{"compound": "Mg1 O6 Sn2 Zn1", "space_group": "R3, rhombohedral", "method": "vdW-DF-cx", "remark": "doubtful: it includes the strain energy of another functional's geometry", "ΔH_f [eV atom⁻¹]": -1.94}
{"compound": "Al3NAsSb", "space_group": "P3m1", "method": "PET-OMat-S (machine-learned potential)", "remark": "without LO-TO splitting", "highest-frequency Γ mode without LO–TO splitting [cm^-1]": 649}
{"compound": "wurtzite MgTe", "experiment": "band gap 3.49 eV (β, wurtzite, direct)", "method": "GW (G₀W₀@PBE)", "computed smallest valence-to-conduction band gap at the same k-point [eV]": 3.742}
{"compound": "body-centered cubic Ir", "experiment": "Ir (Fm-3m): volume 14.15 Å³/atom (diffraction)", "method": "MACE-MPA-0 (machine-learned potential)", "V/N [Å3/atom]": 15.4}